Computed values

Q: What does MACE-MPA-0 (machine-learned potential) give for TaNb3C3 (space group R3m, rhombohedral)?
A: The volume is 12.5 Å³/atom.

Q: What does PBE+D3(BJ) give for HfSSe (space group P3m1, trigonal) (-3% uniaxial strain along [0001])?
A: The volume is 22.3 Å³/atom.

Task: estimate the PBE result for zinc blende GaAs (+2% biaxial strain in the (001) plane).
Answer: volume 24.5 Å³/atom
In the lab, unstrained GaAs (F-43m) shows a volume of 22.59 Å³/atom (diffraction).

Task: estimate the r2SCAN result for LaFeGe (space group P-62m, hexagonal).
Answer: volume 22.3 Å³/atom

Task: estimate the MACE-MPA-0 (machine-learned potential) result for MnFe2Ni3 (space group P4/mmm, tetragonal) (+1% biaxial strain in the (001) plane).
Answer: volume 11.6 Å³/atom

Q: What does MACE-MPA-0 (machine-learned potential) give for ScVIr6B (space group F-43m, cubic)?
A: The volume is 14.0 Å³/atom.

Task: estimate the LDA result for Sn2SSe (space group R-3m, rhombohedral).
Answer: volume 24.4 Å³/atom

Q: What does MACE-MPA-0 (machine-learned potential) give for Pb2P2O7 (space group P21/c, monoclinic) (+4.5% biaxial strain in the (001) plane)?
A: The volume is 18.3 Å³/atom.
In experiments on unstrained Pb2P2O7 (P-1), the volume is 13.86 Å³/atom (diffraction).

Task: estimate the r2SCAN result for GeSi5N8 (space group I-4, tetragonal) (+1.5% biaxial strain in the (100) plane).
Answer: volume 10.0 Å³/atom

Q: What does PBE give for FeNi3B2 (space group Fmm2, orthorhombic) (-0.75% biaxial strain in the (100) plane)?
A: The volume is 8.8 Å³/atom.

Task: estimate the PBEsol result for AuIn4 (space group Ccce, orthorhombic) (-2% biaxial strain in the (010) plane).
Answer: volume 23.7 Å³/atom

Task: estimate the LDA result for B20 OsSi.
Answer: volume 13.3 Å³/atom
As measured, OsSi (P213) has a volume of 13.22 Å³/atom (diffraction).

Task: estimate the PBE result for Ag5CuSn2 (space group Pmm2, orthorhombic) (-1% biaxial strain in the (100) plane).
Answer: volume 18.8 Å³/atom

Task: estimate the SevenNet-0 (machine-learned potential) result for TiNiSi4 (space group R-3m, rhombohedral) (-4.5% uniaxial strain along [1-100]).
Answer: volume 14.9 Å³/atom

Q: What does PBEsol give for beta-MoSi2 (+3.6% biaxial strain in the (0001) plane)?
A: The volume is 14.0 Å³/atom.
In experiments on unstrained MoSi2 (I4/mmm), the volume is 13.42 Å³/atom (diffraction).

Task: estimate the PBE result for CsAuBr2Cl (space group Cm) (at 1 GPa).
Answer: volume 33.4 Å³/atom

Q: What does GFN1-xTB (tight binding) give for Ge9Si (space group R3m, rhombohedral) (-1.5% biaxial strain in the (10-10) plane)?
A: The volume is 23.7 Å³/atom.

Task: estimate the CHGNet 0.3.0 (machine-learned potential) result for 4H-ZnS (space group P63mc).
Answer: volume 20.2 Å³/atom
In experiments on it, the volume is 19.81 Å³/atom (4-layer polytype, diffraction).

Q: What does PET-OMat-S (machine-learned potential) give for Tl3VSe4 (space group I-43m)?
A: The volume is 31.0 Å³/atom.

Task: estimate the PBE result for Cd2AsBr (space group R-3m, rhombohedral).
Answer: volume 26.0 Å³/atom

Task: estimate the PBEsol result for TaNbN2 (space group P-6m2, hexagonal) (P-6m2 order with 25% unlike pairs).
Answer: volume 10.7 Å³/atom

Task: estimate the PBEsol result for CdZn3 (space group Pmm2, orthorhombic) (+0.8% uniaxial strain along [010]) (remark: doubtful: it relaxed to a cell whose proportions differ from the given one's by over 8%).
Answer: volume 15.3 Å³/atom

Q: What does MACE-MPA-0 (machine-learned potential) give for Mn3SnN (space group P-4m2, tetragonal)?
A: The volume is 12.5 Å³/atom.

Q: What does PBE give for BaPbHf2O6 (space group Pmm2, orthorhombic)?
A: The volume is 14.7 Å³/atom.